First-principles data

According to MEAM (force field), 33R-carborundum (+1.5% biaxial strain in the (0001) plane) has a volume per atom of 10.6 Å3/atom. When unstrained SiC (P3m1) is measured, the volume is 10.33 Å³/atom (diffraction). At the PET-MAD-S 1.6 (machine-learned potential) level, BaCdF4 [#63] shows a volume per atom of 17.9 Å3/atom. At the DFT-PBEsol level, As2NiScSr [#119] shows a volume per atom of 20.7 Å3/atom. According to DFT-HSE06, Br5ClCs2Li4 [#121] (at 0.5 GPa) has a volume per atom of 28.7 Å3/atom. According to DFT (LDA), AlGaN3Sc [#107] (at 10 GPa) has a volume per atom of 9.2 Å3/atom. At the rVV10 level, 1T-HfTe2 [P-3m1] (at 1 GPa) shows a volume per atom of 30.6 Å3/atom. At the DFT-HSE06 level, CaO2S2Sr3 [#123] shows a volume per atom of 22.1 Å3/atom. At the OFR2 level, CMgScY2 [#123] shows a volume per atom of 22.6 Å3/atom. According to rMS-RPBEl, BaCdRh2 [#166] has a volume per atom of 25.9 Å3/atom. At the vdW-DF-cx level, PtSSe [C2/m] (-1.2% biaxial strain in the (100) plane) shows a volume per atom of 20.8 Å3/atom. At the DFT-r2SCAN level, GeSTl2 [#122] shows a volume per atom of 30.4 Å3/atom. According to DFT-PBEsol, RhRu3 [#194] has a volume per atom of 13.3 Å3/atom.